{"formula": "CuPdV2", "sg": "P4/mmm, tetragonal", "xc": "LDA", "electronic DOS in a window of about ±0.2 eV centered on the Fermi energy [states/eV per atom]": 1.009, "average Fermi velocity [10⁵ m/s]": 3.078}
{"formula": "In2Pt12ZrHf", "sg": "I4/mmm, tetragonal", "xc": "HSE06", "electronic DOS in a window of about ±0.4 eV centered on the Fermi energy [states/eV per atom]": 0.390}
{"formula": "Sn2SeTe", "sg": "Pmn2_1, orthorhombic", "case": "uniaxial strain ε = +0.8% along [100]", "xc": "rev-vdW-DF2", "mean atomic volume [Å3/atom]": 30.0}
{"formula": "BiTaLi6O8", "sg": "Fmm2, orthorhombic", "xc": "PBEsol", "conduction-band effective mass [m_0]": 0.96}
{"formula": "Sc2B3N5", "sg": "I-4m2, tetragonal", "xc": "HSE06", "theoretical minimum direct band gap [eV]": 1.207}
{"formula": "SiO2", "sg": "Ama2", "xc": "optB88-vdW", "hole conductivity effective mass (directional harmonic mean) [m_0]": 4.243}
{"formula": "Ni2Te", "sg": "Cmcm, orthorhombic", "case": "in the unit cell of Ni2Se", "xc": "HSE06", "theoretical E_gap [eV]": 0.00}
{"formula": "CuSn2O3", "sg": "P2_1/m, monoclinic", "xc": "r2SCAN+rVV10", "electronic DOS in a window of about ±0.4 eV centered on the Fermi energy [states/eV per atom]": 0.229, "DOS spin polarization near EF [%]": 14.72, "maximum site-projected spin moment [μ_B]": 0.214}
{"formula": "Al6RhAgW4", "sg": "P-3m1, trigonal", "xc": "PET-OMat-S (machine-learned potential)", "remark": "without LO-TO splitting", "highest phonon wavenumber at q = 0 (without LO–TO splitting) [cm^-1]": 549}
{"formula": "dolomite (MgCaC2O6)", "case": "uniaxial strain ε = -0.8% along [11-20]", "xc": "PET-OMAD-S (machine-learned potential)", "elastic strain energy [meV atom⁻¹]": 0.269, "uniaxial stress (tension positive) [GPa]": -1.027}
{"formula": "Ag5Sc", "sg": "C2/m, monoclinic", "case": "(010) plane strained biaxially by -1%", "xc": "HSEsol", "electronic DOS in a window of about ±0.2 eV centered on the Fermi energy [states/eV per atom]": 0.356, "elastic strain energy [meV atom⁻¹]": 0.372, "avg. in-plane stress (+ = tension) [GPa]": -0.618}
{"formula": "Se (selenium)", "sg": "C222_1, orthorhombic", "case": "uniaxial strain ε = -1% along [010]", "xc": "HSE12", "theoretical minimum direct band gap [eV]": 2.329, "hole conductivity effective mass (directional harmonic mean) [m_0]": 0.837, "experimental value": "unstrained Se (P3221): smallest direct gap = 1.95 eV (at an unstated temperature); unstrained Se (trigonal, P3121): hole mass = 1.4 m_e (density-of-states)"}
{"formula": "Au7V5", "sg": "C2/m, monoclinic", "xc": "PBEsol", "magnetization M [μB per atom]": 0.37}
{"formula": "W3GeSi5", "sg": "I4mm", "xc": "SevenNet-l3i5 (machine-learned potential)", "remark": "without LO-TO splitting", "highest phonon wavenumber at q = 0 (without LO–TO splitting) [cm^-1]": 484}
{"formula": "Ni5B2", "sg": "Cmmm, orthorhombic", "case": "ferromagnetic order", "xc": "HISS", "remark": "doubtful: the cell isn't fully relaxed", "mean atomic volume [Å3/atom]": 9.7}
{"formula": "Mn2Al2BaO8", "sg": "P-3, trigonal", "xc": "r2SCAN", "remark": "doubtful", "hole conductivity effective mass (directional harmonic mean) [m_0]": 2.281}
{"formula": "Co6Hf7", "sg": "R-3m, rhombohedral", "case": "in the unit cell of Nb7Co6", "xc": "HSE06", "electronic DOS in a window of about ±0.4 eV centered on the Fermi energy [states/eV per atom]": 0.498}
{"formula": "SiSn", "sg": "P-3m1", "case": "-1% uniaxial strain along [11-20]", "xc": "HSE06", "cell length a [Å]": 4.237, "lattice constant c [Å]": 13.90, "density [g/cc]": 4.541, "mean nearest-neighbour distance [Å]": 2.526, "shortest Si nearest-neighbour distance [Å]": 2.340, "maximum first-shell bond length around silicon [Å]": 2.613}
{"formula": "CdMgCa4P2As2", "sg": "Cm, monoclinic", "xc": "HSE06", "cell length a [Å]": 16.04, "lattice parameter b [Å]": 4.232, "lattice constant c [Å]": 7.285, "density [g/cc]": 3.418, "mean nearest-neighbour distance [Å]": 2.727, "β (conventional cell) [degrees]": 90.22}
{"formula": "A15 AuNb3", "case": "+1.5% [001] uniaxial strain, lateral dimensions fixed", "xc": "rMS-RPBEl", "electronic DOS in a window of about ±0.2 eV centered on the Fermi energy [states/eV per atom]": 1.480}
{"formula": "Ti4B2SnPb", "sg": "P2/m, monoclinic", "case": "in the unit cell of Ti4C2SnPb", "xc": "LDA", "theoretical E_gap [eV]": 0.00}
{"formula": "Sb (antimony)", "sg": "Im-3m, cubic", "case": "under an applied pressure of 4 GPa", "xc": "HSEsol", "electronic DOS in a window of about ±0.2 eV centered on the Fermi energy [states/eV per atom]": 0.494, "average Fermi velocity [10⁵ m/s]": 17.58}
{"formula": "Au3Pd3V2", "sg": "Fmmm, orthorhombic", "xc": "PBEsol", "speed of sound (longitudinal, polycrystalline) [km s⁻¹]": 4.459, "transverse wave speed cT in a polycrystalline solid [km s⁻¹]": 2.178, "Debye characteristic temperature from elastic data [K]": 293.6}
{"formula": "Hf3VFe4", "sg": "P4/mmm", "xc": "SevenNet-l3i5 (machine-learned potential)", "enthalpy of formation [eV/atom]": -0.33}